Calculated properties

wurtzite ZnTe, at 3 GPa | PBEsol (remark: doubtful) | lattice thermal conductivity κL along c at 300 K: 16.33 W/m-K [experiment: ZnTe (F-43m) at ambient pressure: thermal conductivity = 18 W/(m K) (300 K)]